Calculated properties

[r²SCAN] IrWO5 [Amm2], +0.8% biaxial strain in the (001) plane: N(E) within ~0.2 eV of E_F = 0.249 states/eV per atom, total energy per atom referenced to zero strain = 2.916 meV per atom, mean in-plane stress σ_∥ (positive = tensile) = 4.724 GPa
[r²SCAN] V3Fe3Co2 [P-4m2, tetragonal], +0.5% biaxial strain in the (001) plane (remark: doubtful): N(E) within ~0.2 eV of E_F = 0.374 states/eV per atom, DOS spin polarization near E_F = 38.09 %, maximum site-projected spin moment = 2.778 μB
[SCAN] Ba3Mg2Bi3 [P-4m2] (remark: doubtful: the average over energy may be far from the value at the Fermi level itself, and can even change the other way): N(E) within ~0.2 eV of E_F = 0.364 states/eV per atom
[revPBE] Sr2TiRuO6 [I4/m, tetragonal]: N(E) within ~0.2 eV of E_F = 0.259 states/eV per atom, DOS spin polarization near E_F = -74.10 %, maximum site-projected spin moment = 1.248 μB
[GGA-PBE] TaWCo6 [P4/mmm, tetragonal], -3.6% uniaxial strain along [110]: N(E) within ~0.2 eV of E_F = 0.901 states/eV per atom, DOS spin polarization near E_F = 7.28 %, maximum site-projected spin moment = 0.234 μB, σ_uniaxial (tensile > 0) = -16.27 GPa
[GGA-PBEsol] BaTi3O6 [P4/mmm]: N(E) within ~0.2 eV of E_F = 0.515 states/eV per atom, DOS spin polarization near E_F = 69.69 %, maximum site-projected spin moment = 1.022 μB
[GGA-PBE] GaBNSb [P3m1, trigonal], +5.4% shear strain between [11-20] and [1-100]: N(E) within ~0.2 eV of E_F = 0.137 states/eV per atom
[r2SCAN+rVV10] TaMo3S8, sheet: N(E) within ~0.2 eV of E_F = 0.242 states/eV per atom
[revTPSS] TaAl2 [Fm-3m, cubic]: N(E) within ~0.2 eV of E_F = 1.042 states/eV per atom, ⟨v_F⟩ = 3.770 10⁵ m/s
[optB88-vdW] B19 TiPd: N(E) within ~0.2 eV of E_F = 1.176 states/eV per atom, ⟨v_F⟩ = 2.924 10⁵ m/s, energy relative to the CsCl-type phase = -78.41 meV per atom
[GGA-PBEsol] MgCuAsCl [I-4m2]: N(E) within ~0.2 eV of E_F = 0.444 states/eV per atom
[GGA-PBE] AuInSe2 [I4/mcm, tetragonal] (remark: doubtful): N(E) within ~0.2 eV of E_F = 0.230 states/eV per atom
[GGA-PBE] SmLa [R-3m, rhombohedral], -0.75% uniaxial strain along [1-100]: N(E) within ~0.2 eV of E_F = 4.407 states/eV per atom, DOS spin polarization near E_F = 64.89 %, maximum site-projected spin moment = 5.632 μB, total energy per atom referenced to zero strain = 0.317 meV per atom, σ_uniaxial (tensile > 0) = -0.284 GPa
[DFT-LDA] ordered Hf0.5Ti0.5N [P-6m2, hexagonal], -3% biaxial strain in the (11-20) plane: N(E) within ~0.2 eV of E_F = 0.225 states/eV per atom
[DFT-LDA] YCI, two-dimensional crystal, +2.25% uniaxial strain along a shortest lattice vector, other dimensions held: N(E) within ~0.2 eV of E_F = 0.262 states/eV per atom
[r²SCAN] PbSnO2Se [I4mm, tetragonal]: N(E) within ~0.2 eV of E_F = 0.372 states/eV per atom
[GGA-PBEsol] rock-salt HfN [Fm-3m, cubic], at 3 GPa: N(E) within ~0.2 eV of E_F = 0.297 states/eV per atom, ⟨v_F⟩ = 11.14 10⁵ m/s, free-carrier plasma energy averaged over all directions = 9.419 eV, direction-averaged ρλ = 6.447 10⁻¹⁶ Ω m² [measured: HfN (Fm-3m): plasma energy = 7.3 eV (film, 295 K, Drude-Lorentz fit to published optical spectra)]
[GGA-PBEsol] ordered Hf0.5Zr0.5Ni3 [P-6m2, hexagonal], -1.5% biaxial strain in the (10-10) plane: N(E) within ~0.2 eV of E_F = 0.249 states/eV per atom, total energy per atom referenced to zero strain = 6.535 meV per atom, mean in-plane stress σ_∥ (positive = tensile) = -5.554 GPa
[revPBE] PtFe5 [P-3m1, trigonal], on the lattice of PtCu5: N(E) within ~0.2 eV of E_F = 1.056 states/eV per atom, DOS spin polarization near E_F = -54.45 %, maximum site-projected spin moment = 2.774 μB
[optB88-vdW] TaRuN2 [P3m1, trigonal], at 10 GPa: N(E) within ~0.2 eV of E_F = 0.698 states/eV per atom
[rSCAN] RhCuAl4 [I422, tetragonal], +2% uniaxial strain along [110], other dimensions held: N(E) within ~0.2 eV of E_F = 0.379 states/eV per atom
[rev-vdW-DF2] AlTiGeN [P-6m2, hexagonal], at 3 GPa (remark: doubtful): N(E) within ~0.2 eV of E_F = 0.311 states/eV per atom
[revPBE] RuAl [P-6m2], on the lattice of CoAl: N(E) within ~0.2 eV of E_F = 0.527 states/eV per atom, ⟨v_F⟩ = 6.170 10⁵ m/s
[DFT-LDA] Ni [Fm-3m]: N(E) within ~0.2 eV of E_F = 1.694 states/eV per atom, ⟨v_F⟩ = 2.799 10⁵ m/s, DOS spin polarization near E_F = -78.51 %, maximum site-projected spin moment = 0.627 μB, free-carrier plasma energy averaged over all directions = 7.188 eV, direction-averaged ρλ = 3.830 10⁻¹⁶ Ω m² [measured: ordered moment = 0.6 μB (for Ni, reduced to saturation at 0 K), plasma energy = 4.9 eV; Ni (Fm-3m): product of resistivity and mean free path = 18.3 10⁻¹⁶ Ω m² (film, 295 K, by Fuchs' model, Fuchs-Sondheimer fit of resistivity against thickness)]
[SCAN] Hf2ZrTiN4 [P2/m, monoclinic], -1% biaxial strain in the (100) plane: N(E) within ~0.2 eV of E_F = 0.339 states/eV per atom
[PW91] ScTa [P4/mmm]: N(E) within ~0.2 eV of E_F = 1.273 states/eV per atom
[GGA-PBEsol] HfZrMo2N4 [Pmm2], +1% biaxial strain in the (001) plane: N(E) within ~0.2 eV of E_F = 0.312 states/eV per atom, total energy per atom referenced to zero strain = 4.058 meV per atom, mean in-plane stress σ_∥ (positive = tensile) = 6.152 GPa
[GGA-PBE] Sc2TaNbSe6 [R3, rhombohedral], at 2 GPa: N(E) within ~0.2 eV of E_F = 0.482 states/eV per atom
[rSCAN] Sr2MnReO6 [Fm-3m, cubic] (remark: doubtful): N(E) within ~0.2 eV of E_F = 0.378 states/eV per atom, DOS spin polarization near E_F = -25.44 %, maximum site-projected spin moment = 3.332 μB
[DFT-LDA] IrAl2 [P4/mmm]: N(E) within ~0.2 eV of E_F = 0.325 states/eV per atom, ⟨v_F⟩ = 8.421 10⁵ m/s
[WC] PbSnAs2 [P-6m2, hexagonal], on the lattice of PbSnSb2 (remark: doubtful): N(E) within ~0.2 eV of E_F = 0.391 states/eV per atom
[GGA-PBEsol] Li3Zr2Ir3B [R3m, rhombohedral], -0.75% uniaxial strain along [0001]: N(E) within ~0.2 eV of E_F = 0.582 states/eV per atom, total energy per atom referenced to zero strain = 0.493 meV per atom, σ_uniaxial (tensile > 0) = -1.442 GPa